Computed values

compound; symmetry; case; experiment; method; volume per atom [Å³/atom]
Rh7Ni2; P-31m; -; -; GGA-PBEsol; 12.9
Ga3N2Sb; #146; -; -; r²SCAN; 17.7
Co2MnPd2; #107; -; -; GGA-PBEsol; 12.7
YZnSn; P63/mmc; +1% biaxial strain in the (0001) plane; -; r2SCAN+D3(BJ); 22.2
BaGeS4Sr; #11; -2.4% strain applied along the [100] axis; -; r²SCAN; 26.5
As4C2O4Se3; #15; -; -; rVV10; 21.1
C5Si2TaTi2; #156; -; -; SOGGA11; 12.3
CaFe4Ge4La; #123; -; -; GGA-PBEsol; 16.4
L10 VIr; P4/mmm; -; volume 13.79 Å³/atom (diffraction); MACE-MPA-0 (machine-learned potential); 13.8
Ge2Rh2U; #139; -; -; r²SCAN; 17.7
AuCo7; #225; -; -; EAM (force field); 11.9
Pt2CoRu5Al8; I4/mmm; -; -; CHGNet 0.3.0 (machine-learned potential); 13.6
C13P2; #166; -; -; GGA-PBEsol; 7.1
stannite Cu2CdSiTe4; I-42m; -4.5% biaxial strain in the (100) plane; -; HSE; 27.1
In2Te3; Fddd; -; In2Te3 (F-43m): volume 35.18 Å³/atom (diffraction); PET-OMat-S (machine-learned potential); 33.7
MgCu4Sn-type LaMgNi4; -; under biaxial strain of +1.5% in the (001) plane; -; PET-OMAD-S (machine-learned potential); 14.7